{"formula": "MgMnPt₂", "sg": "Pmmm", "case": "uniaxial ε_[110] = +2.25%, ε⊥ = 0", "xc": "PBEsol+DMFT", "maximum long-time d-shell magnetic moment in the paramagnetic phase [Bohr magnetons]": 3.989, "largest instantaneous d-shell moment m_inst [Bohr magnetons]": 4.077}
{"formula": "SrIr₂O₆", "sg": "P-31m", "case": "shear strain of +3.6% between the [11-20] and [1-100] directions", "xc": "DFT-r2SCAN", "remark": "doubtful; without LO-TO splitting", "highest-frequency Γ mode without LO–TO splitting [cm^-1]": 675}
{"formula": "PbSn₂S₂Se", "sg": "Cmc2₁", "xc": "DFT-HSE06", "unit cell dimension a [Å]": 17.95, "lattice constant b [Å]": 6.174, "c-axis length [Å]": 6.076, "ρ [g/cm³]": 5.797, "mean nearest-neighbor separation [Å]": 2.725}
{"formula": "Co₂HfSi₂", "sg": "I4/mmm", "xc": "DFT-PBEsol", "lowest zone-centre optic mode frequency (negative when imaginary) [cm^-1]": 142.7}
{"formula": "Ruddlesden-Popper Sr₂TiO₄", "case": "shear strain of +1.2% between the [110] and [001] directions", "xc": "DFT-r2SCAN", "calculated band-gap energy [eV]": 2.42, "experiment": "unstrained Sr2TiO4 (I4/mmm): band gap 3.52 eV (powder, 295 K, diffuse reflectance)"}
{"formula": "In2AlSbAs2", "sg": "Cm", "xc": "DFT-r2SCAN", "electron effective mass [m₀]": 0.05}
{"formula": "ordered Cd₀.₅Hg₀.₂₅Zn₀.₂₅S", "sg": "P3m1", "xc": "PET-MAD-S 1.6+D3(BJ) (machine-learned potential)", "B0 [GPa]": 64}
{"formula": "LiAg₂SbS₄", "sg": "I-4", "xc": "DFT-r2SCAN", "volume per atom [Å^3/atom]": 23.3}
{"formula": "ordered In₀.₅Ga₂.₅N₂As", "sg": "P1", "xc": "WC", "density of states N(E) averaged over approximately EF ± 0.4 eV [states/eV per atom]": 0.046}
{"formula": "Li₂BrClF₈", "sg": "P-4", "xc": "PET-MAD-S 1.6 (machine-learned potential)", "remark": "doubtful: it relaxed to a cell whose proportions differ from the given one's by over 8%", "volume per atom [Å^3/atom]": 14.5}
{"formula": "Cu2InScSe3S", "sg": "P1", "xc": "DFT (LDA)", "volume per atom [Å^3/atom]": 22.4}
{"formula": "SrCu2Ga3", "sg": "P6/mmm", "xc": "DFT-PBEsol", "remark": "without LO-TO splitting", "highest-frequency Γ mode without LO–TO splitting [cm^-1]": 228}
{"formula": "CaMgLa₂", "sg": "Fm-3m", "xc": "DFT-PBEsol", "lowest zone-centre optic mode frequency (negative when imaginary) [cm^-1]": 99.36, "electron-phonon coupling strength λ": 0.402, "electron mean free path at 300 K [nm]": 4.057}
{"formula": "HfTiHg", "sg": "P4/nmm", "xc": "MS2", "calculated band-gap energy [eV]": 0.00}
{"formula": "Ga2AlP2As", "sg": "P-3m1", "case": "at 3 GPa", "xc": "DFT-PBEsol", "relative change in volume ΔV/V0 [%]": -2.920}
{"formula": "K₃Cu₂AgC₆", "sg": "C2/m", "xc": "PET-MAD-S 1.6+D3(BJ) (machine-learned potential)", "ΔEf [eV/atom]": 0.26}